DFT results

caesium lead fluoride (#140); HSE06@PBE; calculated band gap Eg 4.20 eV
lithium rhodium arsenide (LiRh2As) (#225), under 12 GPa; optB88-vdW (remark: without LO-TO splitting); highest-frequency Γ mode without LO–TO splitting 455 cm^-1
BeCo (Pm-3m); GGA-PBE; V/N 8.7 Å3/atom [expt.: volume 8.85 Å³/atom (diffraction)]
tantalum vanadium nitride (TaVN2) (#187), 33% unlike-species pairs, P-6m2 ordering; SCAN; mean density of states in a window of roughly ±0.4 eV centred on EF 0.541 states/eV per atom
intermetallic LiAg3 (#139), (001) plane strained biaxially by +1.5%, remaining dimensions unchanged; SCAN; mean density of states in a window of roughly ±0.2 eV centred on EF 0.283 states/eV per atom; average vF 11.14 10⁵ m/s
W4SSe7 (#8), -1.5% [100] uniaxial strain; r2SCAN+rVV10; V/N 20.2 Å3/atom
scandium cadmium indium carbide (ScCdInC2) (#115); TPSS; V/N 17.5 Å3/atom
scandium indium gallium oxide (ScIn2GaO6) (#146), (0001) plane strained biaxially by -3.6%, remaining dimensions unchanged; DFT-LDA; energy difference ΔE with respect to the unstrained lattice 50.15 meV/atom; mean in-plane normal stress in the tension-positive convention -21.16 GPa